formula  symmetry  system  functional  remark  result  experiment
SrGeAs2O8  C2/m  using the SrGeP2O8 cell parameters  hybrid DFT (HSE06)  -  theoretical band gap E_g 5.37 eV  -
Zr2InN  R-3m  using the Ti2InN cell parameters  SCAN  -  DOS near E_F (about ±0.2 eV) 0.299 states/eV per atom; average Fermi velocity 5.133 10⁵ m/s  -
CdZn5S4Se2  P3m1  -  DFT (PBEsol)  -  lowest zone-centre optic mode frequency (negative when imaginary) 31.32 cm^-1; one-third of the trace of the high-frequency dielectric tensor 6.579; isotropic average of the lattice thermal conductivity tensor at room temperature 9.101 W/mK; in-plane (⊥ c) lattice thermal conductivity at room temperature 10.12 W/mK; direction-averaged lattice contribution to the thermal conductivity at room temperature with every element isotopically pure 9.441 W/mK; zero-frequency electronic refractive index (directional average) 2.565  -
YInSe3  R3c  -  DFT (LDA)  -  volume per atom 26.2 Å^3/atom  -
Zr4PdPt  P4/mmm  -  EAM (force field)  -  K_0 126 GPa  -
Cr5Mn  Cmmm  -  DFT (r2SCAN)  doubtful: the cells may be in different spin or electronic states, so their differences needn't come from the stated change  highest Γ-point phonon frequency of the simulation cell 292.7 cm^-1  -
TaNi2  Immm  -  DFT (r2SCAN)  -  volume per atom 12.9 Å^3/atom  TaNi2 (I4/mmm): volume = 13.23 Å³/atom (diffraction)
Cs2TiBr5I  I4mm  -0.5% equibiaxial strain in (110)  r2SCANh+SOC  -  volume per atom 36.6 Å^3/atom  -
Ag2ZnSiS4  Pc  -  DFT (PBEsol)  -  one-third of the trace of the high-frequency dielectric tensor 6.815; zero-frequency electronic refractive index (directional average) 2.611  -
BeZnTe2  Pmn21  -2.4% uniaxial strain along [001]  DFT (r2SCAN)  -  volume per atom 25.3 Å^3/atom  -
Al2Ga2TeSSe4  Pm  -  PBEsol+D3(BJ)  -  formation enthalpy -0.64 eV/atom  -
Ba2CaH6  Fm-3m  -  optB88-vdW  -  lowest zone-centre optic mode frequency (negative when imaginary) -274.1 cm^-1  -
Mg2HfGeSe6  R3  -  hybrid DFT (HSE06)  -  formation enthalpy -0.96 eV/atom  -
CdZn7Se2Te6  Pmm2  +0.8% equibiaxial strain in (010)  DFT (r2SCAN)  -  lowest zone-centre optic mode frequency (negative when imaginary) 32.67 cm^-1; one-third of the trace of the high-frequency dielectric tensor 7.575; zero-frequency electronic refractive index (directional average) 2.752  -
RuRhGa2  Fm-3m  -  vdW-DF-C09  -  DOS near E_F (about ±0.2 eV) 0.294 states/eV per atom  -
MgSnP2  I-42d  -  DFT (PBEsol)  -  volume per atom 24.8 Å^3/atom  -